Simulation summary

When ordered In$_{0.75}$Ga$_{0.25}$N [I-42m, tetragonal] is calculated with HSE06 hybrid DFT, the computed band-gap energy is 0.94 eV.
We ran r2SCAN meta-GGA on MoCuO$_4$ [Cmcm, orthorhombic] and found that its computed band-gap energy is 0.86 eV.
When Rh$_5$V [Cmmm, orthorhombic] is calculated with DFT (PBEsol), the computed band-gap energy is 0.00 eV.
We ran HSE12s on a (10-10) slab of Cd$_3$S$_2$Se [P6$_3$mc, hexagonal] (d$_{slab}$ = 7.3 Å) and found that its computed band-gap energy is 2.38 eV.
We ran DFT (PBEsol) on a (001) film of NiCu (about 12 Å thick, with Ag for the outermost Cu) and found that its computed band-gap energy is 0.00 eV.
We ran r2SCAN meta-GGA on a (11-20) slab of EuGe2-type BaSi$_2$ (d$_{slab}$ = 10.1 Å) and found that its computed band-gap energy is 0.00 eV. Experiment gives bulk BaSi2 (Pnma) a band gap of 1.24 eV (diffuse reflectance).
When a (100) slab of TiZrAs [I4/mmm, tetragonal] (d$_{slab}$ = 5.6 Å) is calculated with HISS, the computed band-gap energy is 0.00 eV.
When GeRhTe$_3$ [R-3, rhombohedral] is calculated with PBEsol+DMFT, the computed band-gap energy is 0.48 eV.
We ran EV93 on Ag$_2$SiTe$_3$ [P2$_1$/c, monoclinic] and found that its computed band-gap energy is 0.69 eV.
When an isolated sheet of ordered HfS$_{1.5}$Te$_{0.5}$ [C2/m, monoclinic] (3L) is calculated with HISS+SOC, the computed band-gap energy is 0.65 eV.
When Cs2InCrI2Cl4 [I4/mmm] is calculated with HISS, the computed band-gap energy is 1.71 eV.
We ran r2SCAN meta-GGA on Ba2SrMgSi2 [Pmc21] and found that its computed band-gap energy is 0.31 eV.
When the (10-10) surface of Nb2Ru [P-3m1] (7.8 Å film) is calculated with MS1, the computed band-gap energy is 0.00 eV.
When Cu$_4$Pt$_7$ [P-1, triclinic] is calculated with HSE06 hybrid DFT, the computed band-gap energy is 0.00 eV.
We ran DFT (PBEsol) on a (010) slab of Al$_3$Cu$_2$Sr$_4$ [C2/m, monoclinic] (d$_{slab}$ = 8.0 Å) and found that its computed band-gap energy is 0.00 eV.
When a (101) slab of Cu$_5$AgPt$_4$ [P4/mmm, tetragonal] (d$_{slab}$ = 5.4 Å) is calculated with HSE06 hybrid DFT, the computed band-gap energy is 0.00 eV.
We ran HSE06 hybrid DFT on Al$_3$Ga$_2$BSb$_2$As$_4$ [Cm, monoclinic] and found that its computed band-gap energy is 0.39 eV.
We ran HSE06+D3(BJ) on an isolated sheet of Al$_3$B$_5$N$_5$P$_3$ [Cm, monoclinic] (1-layer) and found that its computed band-gap energy is 1.62 eV.
When CdSn$_2$S$_3$ [I4/mmm, tetragonal] is calculated with HISS (remark: doubtful), the computed band-gap energy is 0.24 eV.
We ran DFT (PBEsol) on a (100) slab of RhIr$_2$Fe [I-4m2, tetragonal] (d$_{slab}$ = 7.5 Å) and found that its computed band-gap energy is 0.00 eV.
We ran SG4 on a (0001) slab of Pd$_3$Te$_2$ [R32, rhombohedral] (d$_{slab}$ = 7.9 Å) and found that its computed band-gap energy is 0.00 eV.
When InAg$_3$Ca [I4mm, tetragonal] is calculated with HISS+SOC, the computed band-gap energy is 0.00 eV.
We ran r2SCAN meta-GGA on CdPb$_2$SeTe$_2$ [C2/m, monoclinic] and found that its computed band-gap energy is 0.44 eV.
We ran N12-SX on the (111) surface of Ba2OsH6 [Fm-3m] (13.8 Å film) and found that its computed band-gap energy is 1.91 eV.
We ran HISS on the (001) surface of NaVF4 [P21/c] (7.3 Å film) and found that its computed band-gap energy is 4.80 eV.
When RuW$_4$Ta$_5$ [P4/mmm, tetragonal] is calculated with r²SCAN+SOC, the computed band-gap energy is 0.00 eV.
When a (0001) slab of Ta [P6$_3$/mmc, hexagonal] (d$_{slab}$ = 5.0 Å) is calculated with HSE06 hybrid DFT, the computed band-gap energy is 0.00 eV. When bulk Ta (Im-3m) is measured, the band gap is 0 eV (a metal, no gap).
We ran TASK on a (110)-cut slab of CV$_2$ (roughly 7 Å in thickness, outermost V sites occupied by Cr) (remark: doubtful) and found that its computed band-gap energy is 0.00 eV.
When a (010) slab of α-PbO$_2$ (d$_{slab}$ = 5.9 Å) is calculated with HSE12s, the computed band-gap energy is 1.63 eV. As measured, bulk PbO2 (β, P42/mnm) has an optical gap of 1.7 eV.
When ZnMg$_7$Co [P-6, hexagonal] is calculated with r²SCAN-L, the computed band-gap energy is 0.00 eV.
We ran HISS on the (100) surface of CsCdAs [P4/nmm] (6.9 Å film) and found that its computed band-gap energy is 1.03 eV.
When a (110) slab of AuMoTi$_2$ [P4/mmm, tetragonal] (d$_{slab}$ = 9.1 Å) is calculated with HSEsol, the computed band-gap energy is 0.00 eV.